We ran HSEsol on a (100)-oriented α-V2O5 surface (thickness t = 3.5 Å) and found that its electron affinity is 4.83 eV. In the lab, V2O5 (Pmmn) shows an electron affinity of 6.46 eV. When orthorhombic Ag1 C8 Ti7 (Fmmm) (close dopant pair) is calculated with GFN1-xTB (tight binding), the interaction energy of the pair (negative for attraction) is 0.452 eV. When Pb substituting for In (site 2 of 2) in orthorhombic ordered In0.75Al0.25As0.5Sb0.5 (Amm2) (1-in-12 replacement) is calculated with PET-OMat-S (machine-learned potential), the substitution energy is 0.79 eV. When a (010)-oriented orthorhombic Al1 Ca1 Ni1 surface (Pbcm) (thickness t = 15.0 Å) is calculated with DFT (r2SCAN), the work function is 2.97 eV. We ran DFT (LDA) on a neutral Sb vacancy defect (site 8 of 8) in monoclinic ordered In0.625Al0.375Sb (Pm) (pure-element reservoirs, 32-atom supercell) (remark: doubtful: it includes the strain energy of another functional's geometry) and found that its formation energy is 2.56 eV. When Br substituting for S (site 5 of 6) in anorpiment (As2S3) (1-in-24 replacement) is calculated with DFT (LDA) (remark: doubtful: it includes the strain energy of another functional's geometry), the substitution energy is 0.34 eV. When monoclinic Ca2 Mg1 O6 W1 (P21/c) is calculated with hybrid DFT (HSE06), the theoretical smallest direct gap is 5.051 eV. When the (101) surface of Ti5NiGa4 (P4/mmm) (11.0 Å film) is calculated with optB88-vdW (remark: doubtful), the work function is 3.69 eV. When a neutral Zn interstitial in Hg2Zn3S3Se2 (R3m) (40-atom cell) is calculated with DFT-PBEsol, the theoretical gap between filled and empty levels is 0.000 eV. When a neutral Bi vacancy defect in rhombohedral Al1 Bi1 Mg2 O6 (R3) (40-atom host supercell) is calculated with mBEEF, the net spin moment of the cell is 5 μB and the largest spin moment on one atom is 0.656 μB. When orthorhombic Ag1 C2 N3 (Pnma) is calculated with DFT (r2SCAN), the lattice constant a is 16.05 Å, the lattice constant b is 3.538 Å and the lattice constant c is 6.207 Å. As measured, it has a = 16.133, b = 3.612, c = 5.983 Å (diffraction, on the paper's own axes). We ran DFT (r2SCAN) on a (110)-oriented monoclinic Ru1 Ta1 Ti4 surface (C2/m) (thickness t = 11.6 Å) and found that its work function is 3.41 eV. We ran DFT-PBEsol on a neutral Si vacancy (site 3 of 5) in GeSi5 (P63mc) (48-atom cell, Ge-rich) (remark: doubtful: the cell, or its vacuum, may be too small for this result) and found that its formation energy is 2.61 eV. When W substituting for vanadium (site 1 of 2) in orthorhombic Ca1 Sb4 V3 (Fmmm) (1-in-12 replacement) is calculated with hybrid DFT (HSE06), the substitution energy is 1.38 eV. When Li substituting for Al in cubic TiAl3 (1-in-24 replacement) is calculated with hybrid DFT (HSE06), the density of states within about 0.4 eV of the Fermi level is 0.405 states/eV per atom. When a sheet of monoclinic O5 Se1 U1 (P21/m) (2 ML) is calculated with r²SCAN+D3(BJ)-ATM, the theoretical smallest direct gap is 2.456 eV. We ran MACE-MPA-0 (machine-learned potential) on Zr3Cu4Al2 (C2/m) (remark: without LO-TO splitting) and found that its highest zone-center phonon is 294 cm⁻¹. We ran DFT (r2SCAN) on monoclinic ordered AgBS0.5Se1.5 (C2) and found that its electron effective mass is 0.30 electron masses. When Rb substituting for Sr in cubic double perovskite Sr2AlTaO6 (1-in-8 replacement) is calculated with optB88-vdW (remark: doubtful: it includes the strain energy of another functional's geometry), the substitution energy is 4.85 eV. When Sr substituting for La in rhombohedral Al6 Cu1 La2 Si4 (R-3m) (1-in-8 replacement) is calculated with PET-MAD-S 1.6 (machine-learned potential), the substitution energy is 0.59 eV. When As substituting for S (site 3 of 5) in triclinic S5 Te2 Zn7 (P1) (1-in-10 replacement) is calculated with DFT (LDA), the theoretical widest gap near the Fermi level is 1.017 eV and the theoretical gap between filled and empty levels is 0.000 eV. When a (101)-oriented tetragonal Cu4 La5 Zn1 surface (P4/mmm) (thickness t = 3.5 Å) is calculated with r²SCAN+rVV10, the theoretical band gap is 0.00 eV. When a (11-20)-oriented rhombohedral Al4 Co2 Pt1 Ru1 surface (R-3m) (thickness t = 6.2 Å) is calculated with hybrid DFT (HSE06) (remark: doubtful: it includes the strain energy of another functional's geometry), the surface energy is 2.22 J/m². We ran OFR2 on Ga substituting for Nb in CuAu-type NbIr (1-in-16 replacement) and found that its density of states within about 0.4 eV of the Fermi level is 0.806 states/eV per atom.